Simulation summary

CuTaCo2 (P4/mmm) by r²SCAN+rVV10 (remark: doubtful: it includes the strain energy of another functional's geometry) -> formation energy from the elements 0.01 eV atom⁻¹
HfZrSiGe (Pm), -1% biaxial strain in the (001) plane by r2SCAN meta-GGA -> cell volume per atom 17.6 Å³/atom
LiCoF4 (P2_1/c), uniaxially strained by +2% along [100] by DFT (PBE) (remark: not the ground state) -> unit cell dimension a 5.615 angstrom, lattice parameter b 4.736 angstrom, unit cell dimension c 5.644 angstrom, ρ 3.472 g cm⁻³, mean nearest-neighbour (NN) spacing 1.929 angstrom, d_min(Li–first shell) 2.027 angstrom; vs measured: LiCoF4 (P21/c): a = 5.447, c = 5.54 Å (Guinier X-ray powder diffraction, on the paper's own axes)
YSc2N3 (P4/mmm) by PET-MAD-S 1.6 (machine-learned potential) -> cell volume per atom 12.5 Å³/atom
CuAlCr4S8 (F-43m), P = 3 GPa by DFT (PBE) -> cell volume per atom 17.1 Å³/atom
Al3B5N8 (Pmm2), P = 6 GPa by DFT-LDA -> computed lowest direct band-gap energy E_dir 3.679 eV
ordered RuGe0.25Si0.75 (R3), +1.5% (11-20) biaxial strain by HSEsol (remark: doubtful: the step to a band edge, which was taken from another method's bands, may not hold here) -> computed lowest direct band-gap energy E_dir 0.662 eV
WReS3Se, sheet by r²SCAN+rVV10 (remark: doubtful) -> electron work function 4.54 eV
AlAsO4 (aluminum arsenate) (P3_121), +1.5% (0001) biaxial strain by PBE0@PBE -> computed E_g 6.73 eV
AlBNP (P-6m2), +2% (0001) biaxial strain by HSE06@PBE -> computed lowest direct band-gap energy E_dir 0.833 eV
Sc2Ta2Al3 (P6/mmm), +1% (0001) biaxial strain by r2SCAN meta-GGA -> computed E_g 0.00 eV
Pd3PtAl3Ge (R3) by DFT (PBEsol) -> average DOS within approximately ±0.2 eV of the Fermi level 0.229 states/eV per atom
MoTe2 (molybdenum ditelluride), freestanding sheet, in-plane ε_xx = ε_yy = +0.5% by MACE-MPA-0 (machine-learned potential) -> frequency of the lowest Γ-point optical mode (negative values denote imaginary frequencies) 110.0 cm^-1
TiRuO4 (P-42_1m), -0.5% (100) biaxial strain by MACE-MPA-0 (machine-learned potential) -> cell volume per atom 10.8 Å³/atom
ordered Zr0.5Ti0.5Ge (P4/mmm) by r2SCAN meta-GGA -> formation energy from the elements -0.66 eV atom⁻¹
Co3ZnCr2O8 (C2) by r2SCAN meta-GGA -> max. atomic spin moment m_s 2.630 μB
ordered Ga0.5Al0.5N (P3m1), -2% (0001) biaxial strain by DFT (PBEsol) -> frequency of the lowest Γ-point optical mode (negative values denote imaginary frequencies) 176.1 cm^-1, average high-frequency dielectric constant 5.061, zero-frequency electronic refractive index (directional average) 2.250, n_e − n_o 0.062; vs measured: Ga0.5Al0.5N (alloy, P63mc): electronic permittivity 4.4 (film, in the basal plane, infrared ellipsometry)
ScAlN2 (P3m1), +1.5% uniaxial strain along [0001] by GW (G0W0@PBE) -> computed lowest direct band-gap energy E_dir 4.386 eV
Cr2Zr2C3Si (P3m1) by DFT-LDA -> cell volume per atom 11.5 Å³/atom
LaPd2 (P6/mmm), -2% biaxial strain in the (0001) plane by PET-OMat-S (machine-learned potential) -> cell volume per atom 22.5 Å³/atom
CdCl2 (cadmium chloride) (R-3m), -0.75% (0001) biaxial strain by PET-OMat-S+D3(BJ) (machine-learned potential) -> E_strained − E_unstrained 0.589 meV/atom, average in-plane normal stress (+ tensile, − compressive) -0.505 GPa
WV5N6 (C2/m) by MACE-MPA-0 (machine-learned potential) -> bulk modulus 282 GPa
WGe2 (tungsten digermanide) (I4/mmm), +1% (100) biaxial strain by CHGNet 0.3.0 (machine-learned potential) -> cell volume per atom 15.6 Å³/atom
ordered Mg0.5Zn0.5O (P3m1), ordered P3m1 structure with 17% unlike-atom pairs by SevenNet-l3i5+D3(BJ) (machine-learned potential) -> cell volume per atom 12.0 Å³/atom
ScSr2VO6 (P4/mmm) by DFT (PBE) -> cell volume per atom 12.8 Å³/atom
ordered Ba0.5Sr0.5RuO3 (Amm2) by SevenNet-l3i5 (machine-learned potential) -> cell volume per atom 13.1 Å³/atom
CuAlGaSe4 (I-4) by DFT (PBEsol) -> average DOS within approximately ±0.2 eV of the Fermi level 0.681 states/eV per atom
α-gallium oxide by DFT (PBEsol) -> electron band mass 0.23 m₀; vs measured: Ga2O3 (alpha (corundum, rhombohedral), R-3c): electron mass 0.297 m_e (film, in the basal plane, infrared ellipsometry)
FeNiCdZn (Pmm2), +1.2% biaxial strain in the (001) plane by DFT (PBE) -> average DOS within approximately ±0.2 eV of the Fermi level 0.642 states/eV per atom, mean Fermi speed 3.365 10⁵ m/s, spin polarisation in the vicinity of the Fermi level -50.58 %, max. atomic spin moment m_s 2.696 μB, E_strained − E_unstrained 1.879 meV/atom, average in-plane normal stress (+ tensile, − compressive) 1.875 GPa
Nb3Mo3Al2 (R32) by r2SCAN meta-GGA -> average DOS within approximately ±0.2 eV of the Fermi level 0.899 states/eV per atom
beta-tridymite SiO2 (P63/mmc), +2.4% uniaxial strain along [11-20], other dimensions held by PBE0@PBE -> computed lowest direct band-gap energy E_dir 7.882 eV; vs measured: unstrained SiO2 (P42/mnm): optical gap 8.75 eV (single crystal, 290 K, optical absorption threshold)
TiSiC2 (P3m1) by DFT (PBEsol) -> computed E_g 1.09 eV